tetragonal Sc₅Co₄Cu [P4/mmm, No. 123] by GGA-PBEsol => D(E) averaged from about 0.2 eV below to about 0.2 eV above EF 0.518 states/eV per atom
LaNi7O12 [Im-3], at 6 GPa by HSE => total magnetic moment per atom 0.35 μB/atom
V3Cr3Ge2 [R32], +1.6% biaxial strain in the (0001) plane by r²SCAN => D(E) averaged from about 0.2 eV below to about 0.2 eV above EF 0.494 states/eV per atom, strain energy Es 7.798 meV atom⁻¹, mean in-plane normal stress in the tension-positive convention 6.246 GPa
Ga4NPAs2 [P3m1] by LDA => calculated energy band gap 0.00 eV
Rb2CuAgHfTe4 [C222], at 3 GPa by SCAN0 => calculated direct band gap 3.081 eV
CsKI2O6 [Pm] by DD-RSH-CAM => onset of the high-absorption region (α ≥ 10/μm) 6.252 eV, reflectivity R(λ = 589 nm) 7.648 %, RI at 589 nm 1.764, extinction coefficient k at 589 nm 0.000, RI at 193 nm 2.313, extinction coefficient k at 193 nm 0.226
tetragonal Na₂LiAsSe₄ [I-4, No. 82] by r²SCAN => V/N 25.7 Å3/atom
KCdCO3F [P-6m2] by GGA-PBEsol (remark: doubtful) => reciprocal of the direction-averaged inverse hole effective mass 6.757 m_e
monoclinic ordered GaP₀.₅As₀.₅ [Cm, No. 8], +2% biaxial strain in the (010) plane by GGA-PBEsol (remark: doubtful) => mean high-frequency relative permittivity 12.64, long-wavelength index of refraction (isotropic average) 3.556
tetragonal Ca₅Bi₂O₂ [P4/mmm, No. 123] by PBEsol+D3 => V/N 23.1 Å3/atom
rhombohedral SnSb [R3m, No. 160] by HSE12 => calculated energy band gap 0.00 eV [lab value: SnSb (phase not stated): band gap 0 eV (a metal, no gap)]
VS [Cmcm] by GGA-PBEsol => V/N 12.8 Å3/atom [lab value: VS (P63/mmc): volume 14.21 Å³/atom (diffraction)]
orthorhombic CaPdF₅ [Immm, No. 71] by GGA-PBEsol => calculated energy band gap 0.00 eV
orthorhombic AgC₂N₃ [Pnma, No. 62], +1.2% biaxial strain in the (100) plane by GGA-PBEsol (remark: doubtful) => reciprocal of the direction-averaged inverse hole effective mass 1.234 m_e
CH3SiNO [Pnma], at 6 GPa by G0W0+BSE => Eb (lowest direct exciton) 1.499 eV, optical gap (lowest bright exciton) 7.321 eV, 589 nm refractive index with excitonic contributions included 1.750
trigonal CsCrSO₆ [P312, No. 149], spins parallel by GGA-PBEsol => maximum local spin moment 1.013 μB
trigonal AuCoIn₂ [P3m1, No. 156] by GGA-PBEsol => total magnetic moment per atom 0.31 μB/atom
KAuCdS2 [P2/c] by mBEEF => formation energy per atom -0.84 eV/atom
rhombohedral MgNb₂C [R3m, No. 160] by r²SCAN => K0 131 GPa
cubic ScB₃N₄ [P-43m, No. 215], P-42m order by LDA => V/N 7.6 Å3/atom
triclinic CrWO₄ [P-1, No. 2] by r²SCAN => V/N 10.5 Å3/atom
orthorhombic NbWCoCu [Pmm2, No. 25], on the lattice of NbWIrCu by GGA-PBEsol => calculated energy band gap 0.00 eV
trigonal W₂SnS₆ [P3m1, No. 156], -3% biaxial strain in the (0001) plane by rev-vdW-DF2 => V/N 18.7 Å3/atom
rhombohedral LiN₃ [R-3m, No. 166], +2.25% shear strain between [0001] and [1-100] by GGA-PBEsol => static εr 9.0
TaCo2Al5 [I4/mmm], at 3 GPa by r²SCAN => cell length a 3.870 Å, lattice parameter c 14.13 Å, volumetric mass density 6.808 g/cc, average nearest-neighbor distance 2.461 Å, smallest first-neighbour distance of tantalum 2.736 Å, first-shell Ta bond distance (max.) 2.840 Å
monoclinic Au₈Zn₂Tl [C2/m, No. 12] by GGA-PBEsol => formation energy per atom -0.08 eV/atom
InHgGaF6 [P312] by PET-MAD-S 1.6 (machine-learned potential) => lowest zone-center optical phonon frequency (negative if imaginary) 27.98 1/cm
rhombohedral In₃Al₂N₂As₃ [R3m, No. 160] by GGA-PBEsol => formation energy per atom -0.15 eV/atom
monoclinic ordered Ta₀.₅Nb₀.₅I₃Br [C2, No. 5], -0.75% uniaxial strain along [010] by MN12-SX => calculated energy band gap 0.97 eV
Ti2TaW5 [P42/mmc] by r²SCAN => D(E) averaged from about 0.4 eV below to about 0.4 eV above EF 1.015 states/eV per atom
Au5Zn3 [P4/mmm], at 10 GPa by r²SCAN+D3(BJ)+SOC => V/N 14.8 Å3/atom
orthorhombic C₂Cl₄N₃P [Cmcm, No. 63], +1% biaxial strain in the (001) plane by r²SCAN+D3(BJ) => V/N 19.7 Å3/atom